Within GFN1-xTB (tight binding), Si4GeC2Sn (space group Pm) (+4.5% biaxial strain in the (100) plane) is found to have a mean density of states in a window of roughly ±0.2 eV centred on EF of 0.243 states/eV per atom, a strain-induced change in total energy of 28.84 meV atom⁻¹ and an average in-plane normal stress (+ tensile, − compressive) of 5.683 GPa.

Cd6As3P (space group R-3m) was studied in DFT-PBEsol, where its average volume per atom equals 25 A^3/atom.

Within rSCAN, RbGaCuAs2 (space group P-4m2) (remark: doubtful) is found to have a mean density of states in a window of roughly ±0.2 eV centred on EF of 0.195 states/eV per atom.

Within DFT (r2SCAN), V4CdO8 (space group C2/m, No. 12) is found to have a maximum local spin moment of 1.790 μB.

Experimentally, BaMgC2O6 (R-3m) has a = 5.022, c = 16.77 Å (diffraction). Experimentally, BaMgC2O6 (norsethite) has a density of 3.838 g/cm³ (298 K, X-ray cell volume). Within DFT-PBE, norsethite BaMgC2O6 (space group R-3m, No. 166) is found to have a lattice constant a of 5.079 Å, a cell length c of 16.87 Å, a density ρ of 3.723 g cm⁻³, a mean nearest-neighbor separation of 1.542 Å, a d_min(Ba–first shell) of 2.970 Å and a longest center-to-vertex distance in the Ba coordination polyhedron of 3.326 Å.

In2GaPAs2 (space group P3m1, No. 156) was studied in PET-MAD-S 1.6 (machine-learned potential), where its Voigt–Reuss–Hill shear modulus equals 30.59 GPa, its aggregate Young's modulus Y (VRH) equals 78.54 GPa, its C11 equals 104.2 GPa, its C12 equals 40.34 GPa, its C13 equals 33.14 GPa and its C33 equals 123.6 GPa.

TaZrSi2 (space group R-3m, No. 166) ((0001) in-plane biaxial strain of +2%) was studied in DFT (r2SCAN) (remark: doubtful), where its mean Fermi speed equals 5.381 10⁵ m/s.

Within DFT-PBEsol, ZrTaIrZn (space group P4mm, No. 99) is found to have a mean density of states in a window of roughly ±0.2 eV centred on EF of 0.808 states/eV per atom and a mean Fermi speed of 3.496 10⁵ m/s.

Within DFT-PBEsol, an isolated sheet of BiSc5Se2Te7 is found to have an electron effective mass m* of 0.47 m0.

Within r2SCAN+D3(BJ), Mg3Cu2O4Cl2 (space group I4/mmm, No. 139) is found to have a ΔEf of -1.7 eV/atom.

Within PET-OMAD-S (machine-learned potential), BaCu2SnSe4 (space group Ama2) (-0.8% biaxial strain in the (100) plane) is found to have a strain-induced change in total energy of 0.611 meV atom⁻¹ and an average in-plane normal stress (+ tensile, − compressive) of -0.475 GPa.

BaSrTi2O6 (space group P4/mmm) was studied in LDA+U, where its electron effective mass m* equals 0.59 m0.

ordered GaP0.5As0.5 (space group P-4m2, No. 115) was studied in DFT-PBEsol, where its reciprocal of the direction-averaged inverse hole effective mass equals 0.144 m0.

As measured, KHgI3 (Pna21) has a volume of 46.80 Å³/atom (diffraction). Within DFT (r2SCAN), potassium triiodomercurate (KHgI3) (space group Pm-3m, No. 221) is found to have an average volume per atom of 43 A^3/atom.

As measured, unstrained MgSiO3 (Pbca) has a volume of 10.39 Å³/atom (diffraction). Within revPBE, magnesium metasilicate (MgSiO3) (space group R3c, No. 161) (uniaxially strained by -1.6% along [1-100]) is found to have an average volume per atom of 9 A^3/atom.

germanium monohydride (GeH) (space group P42/mmc, No. 131) was studied in DFT-PBE, where its average volume per atom equals 12 A^3/atom.